DFT results

We ran DFT-PBEsol on In2Al2SbAs3 (P-4m2) (+1.5% uniaxial strain along [001]) and found that its wavenumber of the lowest-lying optical phonon at the Brillouin zone centre (negative if imaginary) is 34.52 cm-1.
We ran vdW-DF2 on ordered GaP₀.₅As₀.₅ (P3m1, #156) ((0001) plane strained biaxially by -0.5%) and found that its strain energy per atom is 0.537 meV per atom and its direction-averaged in-plane stress σ_ip (positive for tension) is -0.725 GPa.
When MoSi2-type AlAu₂ (I4/mmm, #139) is calculated with EAM (force field), the mean atomic volume is 17.4 Å^3/atom.
When Zn₃STe₂ (P3m1, #156) is calculated with DFT-r2SCAN, the wavenumber of the lowest-lying optical phonon at the Brillouin zone centre (negative if imaginary) is 40.32 cm-1, the lattice thermal conductivity at room temperature, averaged over x, y and z is 7.301 W m-1 K-1, the 300 K lattice thermal conductivity (LTC) transverse to the c axis is 7.161 W m-1 K-1, the lattice thermal conductivity parallel to c (300 K) is 7.579 W m-1 K-1 and the isotropic average of the lattice thermal conductivity tensor at room temperature in the absence of isotopic disorder is 7.493 W m-1 K-1.
When Ga₂Zn₂GdSr (P3̄m1, #164) is calculated with DFT-r2SCAN, the DOS within ~0.2 eV of E_F is 0.357 states/eV per atom, the DOS spin polarization near E_F is -0.61 %, the G_VRH is 40.01 GPa, the E_VRH is 96.86 GPa, the single-crystal elastic constant C11 is 141.6 GPa and the single-crystal elastic constant C12 is 20.65 GPa.
When ordered Al₀.₅Ga₀.₅Sb₀.₇₅P₀.₂₅ (Cmm2, #35) is calculated with TASK, the calculated band gap E_g is 0.96 eV.
We ran r²SCAN+D3(BJ) on CsRb3Se2 (P-4m2) and found that its calculated minimum direct band gap is 2.209 eV.
When Rb4AuBr3 (Cmmm) is calculated with r²SCAN+D4 (remark: doubtful), the orientationally averaged effective hole mass (harmonic average) is 3.610 m_e.
When hexagonal TaB₂ ((101̄0) plane strained biaxially by +2.4%) is calculated with DFT-PBEsol, the DOS within ~0.2 eV of E_F is 0.358 states/eV per atom, the mean Fermi speed is 8.321 10⁵ m/s, the strain energy per atom is 20.76 meV per atom and the direction-averaged in-plane stress σ_ip (positive for tension) is 14.71 GPa.
We ran PET-OMAD-S (machine-learned potential) on Cd3Zn3S5Se (P3m1) and found that its G_VRH is 22.34 GPa, its E_VRH is 60.08 GPa, its single-crystal elastic constant C11 is 92.76 GPa, its single-crystal elastic constant C12 is 50.40 GPa, its single-crystal elastic constant C13 is 44.05 GPa and its single-crystal elastic constant C33 is 118.0 GPa.
When TaW2MoN4 (Amm2) is calculated with PET-MAD-S 1.6 (machine-learned potential), the G_VRH is 126.3 GPa, the E_VRH is 331.5 GPa, the Poisson's ratio from the Hill-averaged bulk and shear moduli is 0.313, the v_L (polycrystal) is 5.726 km/s, the aggregate shear-wave velocity V_S is 2.990 km/s and the elastic-constant Debye temperature T_D is 457.8 K.
When ZnNiCoTi (F222, #22) is calculated with DFT-PBEsol, the calculated band gap E_g is 0.00 eV.
We ran PET-MAD-S 1.6 (machine-learned potential) on Hf3NbPd8 (Immm) and found that its G_VRH is 49.21 GPa, its E_VRH is 134.3 GPa, its Poisson's ratio from the Hill-averaged bulk and shear moduli is 0.364, its v_L (polycrystal) is 4.319 km/s, its aggregate shear-wave velocity V_S is 1.994 km/s and its elastic-constant Debye temperature T_D is 262.5 K.
When WO₃ (Pbcm, #57) is calculated with HISS+SOC, the calculated minimum direct band gap is 3.246 eV. Experiment gives WO3 (P21/c) a smallest direct gap of 3.5 eV (direct optical gap, photoelectrochemical).
When Cu₂LaGeSi (I4mm, #107) is calculated with SevenNet-l3i5 (machine-learned potential), the G_VRH is 41.22 GPa, the E_VRH is 108.3 GPa, the single-crystal elastic constant C11 is 159.3 GPa, the single-crystal elastic constant C12 is 52.67 GPa, the single-crystal elastic constant C13 is 80.19 GPa and the single-crystal elastic constant C33 is 127.5 GPa.
When Sr2Au (Pnnm) (+2.4% biaxial strain in the (010) plane, other dimensions held) is calculated with DFT (LDA), the calculated band gap E_g is 0.00 eV.
We ran DFT-PBEsol on TaNa₃O₄ (C2/m, #12) and found that its mean atomic volume is 11.8 Å^3/atom.
When SnTaV₂ (Cmcm, #63) (under biaxial strain of -2.25% in the (001) plane, other dimensions fixed) is calculated with DFT-r2SCAN, the DOS within ~0.2 eV of E_F is 0.773 states/eV per atom, the strain energy per atom is 21.18 meV per atom and the direction-averaged in-plane stress σ_ip (positive for tension) is -9.784 GPa.
When NiAs-type MgTe ((0001) plane strained biaxially by +1%) is calculated with TASK, the calculated minimum direct band gap is 3.976 eV. As measured, unstrained MgTe (F-43m) has a band gap of 3.6 eV.
We ran DFT-HSE06 on pyrite-type MgO₂ (under biaxial strain of -3% in the (001) plane, other dimensions fixed) and found that its calculated band gap E_g is 6.37 eV. When MgO2 (Pa-3) is measured, the optical gap is 4.41 eV (nanostructure, UV-Vis absorption).
We ran vdW-DF3-opt2 on PdYP (P6₃/mmc, #194) and found that its bulk modulus B is 121 GPa.
We ran HISS+SOC on In₂NbTi₃ (P4/mmm, #123) (10 GPa) and found that its DOS within ~0.2 eV of E_F is 0.347 states/eV per atom.
We ran DFT-r2SCAN on stannite-type ZnCu₂GeSe₄ (under biaxial strain of +2% in the (001) plane, other dimensions fixed) and found that its wavenumber of the lowest-lying optical phonon at the Brillouin zone centre (negative if imaginary) is 65.30 cm-1.
We ran HSE06+D3 on CaAgSI (R-3m) and found that its calculated band gap E_g is 2.64 eV.
When B₂NP (P4̄m2, #115) ((110) plane strained biaxially by -1.2%) is calculated with DFT-r2SCAN, the lattice strain perpendicular to the (110) planes is 0.513 %.
We ran r²SCAN+D3(BJ) on GeAsSe (Pnna, #52) and found that its mean atomic volume is 25.7 Å^3/atom. As measured, it has a volume of 24.94 Å³/atom (diffraction).
We ran EAM (force field) on W₆Ta (R3̄m, #166) and found that its G_VRH is 142.8 GPa, its E_VRH is 368.2 GPa, its single-crystal elastic constant C11 is 485.9 GPa, its single-crystal elastic constant C12 is 197.8 GPa, its single-crystal elastic constant C13 is 191.8 GPa and its single-crystal elastic constant C33 is 488.4 GPa.
We ran DFT-HSE06 on In₄N₃P (Pm, #6) and found that its mean atomic volume is 17.7 Å^3/atom.
When GeSn₂S₃Se₃ (R3, #146) is calculated with DFT (LDA), the conduction-band effective mass is 0.35 m_e.
We ran DFT-r2SCAN on PtGa (P63/mmc) (on the lattice of PtSn) and found that its phonon contribution to the basal-plane electrical resistivity at room temperature is 15.01 μΩ cm, its phonon-limited electrical resistivity ρ_c at room temperature is 32.34 μΩ cm, its λ is 0.597 and its electronic MFP λ_e (T = 300 K) is 7.917 nm.
We ran DFT-PBEsol on RuSi (P4/nmm, #129) and found that its DOS within ~0.2 eV of E_F is 0.530 states/eV per atom, its mean Fermi speed is 3.457 10⁵ m/s, its G_VRH is 84.66 GPa, its E_VRH is 225.8 GPa, its single-crystal elastic constant C11 is 299.2 GPa and its single-crystal elastic constant C12 is 243.0 GPa.
When In₂Sc₃YN₆ (P3m1, #156) is calculated with DFT-r2SCAN, the conduction-band effective mass is 0.40 m_e.